First-principles data

| compound | symmetry | case | theory | remark | result | observed |
|---|---|---|---|---|---|---|
| Al2Zn2Y | I4/mmm | substitutional In impurity at the Al site, 1 in 10 | r2SCAN | - | energy of substitution 0.34 eV | - |
| GaAgSr2(0 1 0) | Amm2 | 9.1 Å film | BLYP | doubtful | electronic density of states near the Fermi level (within about 0.2 eV) 0.747 states/eV per atom | - |
| In6As5Sb | P-1 | substitutional Ge impurity at the As site (site 2 of 3), 1 in 10 | PBEsol | - | energy of substitution 0.63 eV | - |
| NiMgO3 | R-3 | - | r2SCAN | - | formation energy from the elements -1.77 eV atom⁻¹ | - |
| ReZrSe4 | P-1 | neutral antisite Zr on the Re sublattice, 36-atom cell, from the pure elements | r2SCAN | doubtful: it includes the strain energy of another functional's geometry | defect formation energy -3.35 eV | - |
| Ag5HfMg4(1 1 0) | P4/mmm | 9.0 Å film | BEEF-vdW | - | electronic density of states near the Fermi level (within about 0.2 eV) 0.602 states/eV per atom | - |
| ScSbSe3 | P2_1/m | freestanding sheet, 1 layer | BEEF-vdW | - | computed minimum direct energy gap 1.231 eV | - |
| AuAgLa6O12 | C2/m | - | PBEsol | - | cell volume per atom 15.1 Å³/atom | - |
| K3InBr4 | I4/mmm | (100) surface, 16.3 Å film | PBEsol | - | surface energy per unit area 0.10 J/m2 | - |
| Cd2MgZn3O6 | Cm | - | r2SCAN | doubtful: it includes the strain energy of another functional's geometry | formation energy from the elements -1.70 eV atom⁻¹ | - |
| LaBa2O3 | Immm | - | r2SCAN | - | computed energy gap 0.00 eV | - |
| Rh4La2MgSi3 | P-4m2 | neutral native La interstitial, 30-atom cell | HISS | - | electronic density of states near the Fermi level (within about 0.4 eV) 0.349 states/eV per atom | - |
| LaLi2NaP2 | P-3m1 | - | HSE12 | - | computed minimum direct energy gap 1.950 eV | - |
| Eu2PBr | R-3m | - | PBEsol | - | cell volume per atom 26.8 Å³/atom | volume 30.39 Å³/atom (diffraction) |
| Sc4IrPd3 | P4/mmm | neutral Sc vacancy (next to 8 Pd and 6 Sc), 32-atom cell, from the pure elements | PBEsol | doubtful | defect formation energy 2.49 eV | - |
| LaAgAl4Ge2 | R-3m | (10-10) surface, 4.9 Å film | PBEsol | - | electronic density of states near the Fermi level (within about 0.2 eV) 0.617 states/eV per atom | - |
| In2ZnS4 | R3m | freestanding sheet, 2 layers | HSE06+D3(BJ) | doubtful: the k-points may have missed a band edge, or a crossing of bands | computed minimum direct energy gap 0.202 eV | In2ZnS4 (hexagonal layered, P63mc): band gap 2.88 eV (few layers, 20 layers, optical absorption) |
| Al5Ag7Y | C2 | neutral antisite Al on the Ag sublattice (next to 5 Ag, 5 Al and 2 Y), 26-atom cell | HSE06 | - | electronic density of states near the Fermi level (within about 0.4 eV) 0.228 states/eV per atom | - |
| Ca2AsI(11-20) | R-3m | 6.5 Å film | HISS+SOC | - | computed minimum direct energy gap 1.455 eV | - |
| Al4AgNi3(1 1 0) | P4/mmm | 4.1 Å film | PBEsol | doubtful | electronic density of states near the Fermi level (within about 0.2 eV) 0.464 states/eV per atom | - |
| AgPd3Ca2Sb4 | P-4m2 | neutral vacancy on the Sb sublattice (site 1 of 3), 30-atom cell, from the pure elements | PBEsol | - | defect formation energy 1.18 eV | - |
| ZrP | R3m | neutral vacancy on the P sublattice (site 2 of 2), 28-atom cell | SG4 | - | electronic density of states near the Fermi level (within about 0.4 eV) 0.396 states/eV per atom | - |
| wurtzite-stannite MnCu2SiS4 | - | neutral antisite Si on the Cu sublattice, 32-atom cell | r2SCAN | - | computed largest spacing between adjacent energy levels near the Fermi level 0.840 eV; computed HOMO-LUMO energy gap ΔE_HL 0.840 eV | - |
| Mo2VZrN4 | P2/m | - | PBEsol | - | cell volume per atom 10.0 Å³/atom | - |
| AuPd4Nb5(1 1 0) | P4/mmm | 7.9 Å film | r2SCAN | - | WF 4.24 eV | - |
| SnGe8C | R3m | - | r2SCAN | - | cell length a 3.945 angstrom; lattice parameter c 48.60 angstrom; mass per unit volume 5.415 g/cm^3; average nearest-neighbor distance 2.345 angstrom; minimum atomic pair distance r_min 1.990 angstrom | - |
| PtRu2Co4Nb5 | Imm2 | - | r2SCAN | doubtful: a missing or small moment may come from starting with too little spin, or none | formation energy from the elements -0.12 eV atom⁻¹ | - |
| two-layer pseudowollastonite (CaSiO3) | - | substitutional In impurity at the Ca site (site 2 of 2), 1 in 6 | HSE06 | - | computed largest spacing between adjacent energy levels near the Fermi level 2.840 eV; computed HOMO-LUMO energy gap ΔE_HL 1.439 eV; net μ_spin per cell 1 Bohr magnetons | - |
| Hf2AsP(11-20) | R3m | 5.5 Å film | HSE06 | - | computed energy gap 0.00 eV | - |
| Au2Ag3Zn6 | C2/m | (001) surface, 10.0 Å film | r2SCAN+SOC | doubtful | electronic density of states near the Fermi level (within about 0.2 eV) 0.279 states/eV per atom | - |
| AlFe2Cr(1 1 0) | P4/mmm | 5.9 Å film | rev-vdW-DF2 | doubtful | WF 5.07 eV | - |
| ZnSr2O3 | Immm | substitutional P impurity at the O site (next to 1 Zn), 1 in 15 | DD-PBE0 | - | computed largest spacing between adjacent energy levels near the Fermi level 2.188 eV; computed HOMO-LUMO energy gap ΔE_HL 2.188 eV; net μ_spin per cell 1 Bohr magnetons; highest spin moment of any atom 0.390 Bohr magnetons | - |